DFT (PBE) run on ordered Mg0.5Zn0.5O [R3m], +1% biaxial strain in the (10-10) plane finished: mean atomic volume = 12.4 Å³ per atom
MACE-MPA-0 (machine-learned potential) run on AlO4Ta [I4_1/a] finished: energy per atom referenced to the P-4m2 structure = -140.7 meV/atom
DFT (PBEsol) run on LaCu2 [P6/mmm] finished: mean atomic volume = 19.8 Å³ per atom [experimental value: volume 20.76 Å³/atom (diffraction)]
DFT (PBE) run on IScSe2Sn [I-4m2], +3% uniaxial strain along [001] (remark: doubtful) finished: average electronic part of the relative permittivity = 11.67, mean long-wavelength refractive index = 3.417
MEAM (force field) run on wurtzite AlN [P63mc], -4.5% uniaxial strain along [11-20] finished: strain energy per atom = 15.34 meV/atom, uniaxial stress (tension positive) = -11.21 GPa
PBE+U run on Ga4MnO7 [Cmcm] finished: ΔEf = -2.21 eV/atom
SevenNet-0 (machine-learned potential) run on ordered Ta0.5Nb0.5P [P-3m1] finished: bulk modulus = 167 GPa
HSE06 hybrid DFT run on CaO6SrTi2 [P4/mmm] finished: calculated energy band gap = 3.36 eV
PBE+D3(BJ) run on trigonal Te [P3_121], +0.8% biaxial strain in the (0001) plane (remark: doubtful: the gap is so narrow that the bands may be crossed or inverted) finished: calculated smallest direct gap = 0.049 eV [experimental value: unstrained Te (P3121): band gap 0.33 eV (0 K)]
DFT (PBEsol) run on Co6NbW [P-6m2] finished: lowest Γ-point phonon frequency excluding acoustic modes (imaginary reported as negative) = 123.3 1/cm
DFT (PBEsol) run on GeMoSi [I4mm], +0.75% biaxial strain in the (001) plane (remark: doubtful) finished: DOS near EF (about ±0.2 eV) = 0.117 states/eV per atom
SCAN run on NPTi2 [P4/mmm], at 12 GPa finished: DOS near EF (about ±0.2 eV) = 0.510 states/eV per atom, Fermi-surface average of vF = 5.791 10⁵ m/s